Simulation summary

Fe₆AlSi₅ (Immm) by r2SCAN -> calculated band gap 0.00 eV
SrCoO₆At (112̄0) (P312), 5.2 Å thick film by SCAN -> calculated band gap 0.69 eV
InSb₅Te₉ (P31m) by HSE06+D3(BJ) -> calculated band gap 0.41 eV
gamma-zirconium monohydride (101) (P4₂/mmc), 10.8 Å thick film by r2SCAN -> calculated band gap 0.00 eV
CaTlI3 (P21/m) by HISS+SOC -> calculated band gap 3.76 eV
ordered ZrS₁.₇₅Se₀.₂₅ (Cm) by evGW0@r²SCAN -> calculated band gap 1.90 eV
1T-PtS2 (P-3m1) by r²SCAN+rVV10 -> calculated band gap 0.73 eV [lab value: band gap = 0.95 eV]
Ti₃Ag (100) (P4/nmm), 5.7 Å thick film by HSE03 -> calculated band gap 0.00 eV
AuAg₄Al (Cmmm) by r²SCAN+SOC -> calculated band gap 0.00 eV
ordered TiGe₀.₅Si₁.₅ (Pmm2) by rev-vdW-DF2 -> calculated band gap 0.00 eV
KAl₂NbO₆ (C2/c) by r2SCAN -> calculated band gap 4.68 eV
SrPt₂GaGe (P4/nmm) by HSE06 -> calculated band gap 0.00 eV
LaH2I (R-3m), sheet, 1 layer by HSE06+D3 -> calculated band gap 3.07 eV
KAgInCl₆ (100) (C2), 6.9 Å thick film by HSE06 -> calculated band gap 0.00 eV
Hf2CrRh (P4/mmm) by PBEsol+DMFT -> calculated band gap 0.00 eV
rutile GeO2 (P42/mnm) by HSE06 -> calculated band gap 3.69 eV [lab value: band gap = 4.68 eV (rutile)]
Bi2SnO5 (Cmc21) by r2SCAN -> calculated band gap 2.17 eV
orthorhombic antiperovskite Ba₃GeO (100), 15.1 Å thick film by sX-LDA (remark: doubtful: the gap is so narrow that the bands may be crossed or inverted) -> calculated band gap 0.10 eV [lab value: bulk Ba3GeO (orthorhombic inverse perovskite, Pnma): band gap = 0.58 eV (ceramic, 300 K, diffuse reflectance)]
Zr₆C₂N, (101) surface slab, film thickness ca. 10 Å, Miller indices {301} in the underlying tetragonal lattice, Ge substitution at the outermost C positions by HSE12s -> calculated band gap 0.00 eV
Ag2Al (P21/m), (010) surface, 6.0 Å film by HISS -> calculated band gap 0.00 eV
Al₂B₂N₃As (010) (Cm), 5.3 Å thick film by HSE12s+SOC -> calculated band gap 2.17 eV
Gd₃YSc₄O₁₂ (Pm) by HSE06 -> calculated band gap 6.18 eV
Ca3Ni7SiGe (R3m) by HSE06 -> calculated band gap 0.00 eV
MgPSe₃ (R3̄), two-dimensional (2D) nanosheet, 3L by HSEsol -> calculated band gap 2.98 eV
In₆Ga₂TeSe₇ (Cm) by HSE12 -> calculated band gap 1.50 eV
Y₄InSe₃ (I4/mmm) by HSE06 -> calculated band gap 0.00 eV
LiZrPtGa (F-43m), (110) surface, 8.9 Å film by PBEsol -> calculated band gap 0.00 eV
ordered Cd₀.₆Hg₀.₄Se (R3m) by HSEsol -> calculated band gap 0.53 eV
CuInSn, (101) film, about 11 Å thick ({111} on the underlying cubic axes), with Bi for the outermost In by HSE06 -> calculated band gap 0.00 eV
Cu2CdSiTe4 (Pmn21) by TASK -> calculated band gap 1.29 eV
Zr3S3Se2Te (Cm) by HSEsol -> calculated band gap 0.47 eV
ordered Sr₀.₅Ca₀.₅Si₂ (100) (I4̄m2), 4.3 Å thick film by HSE03+SOC -> calculated band gap 0.00 eV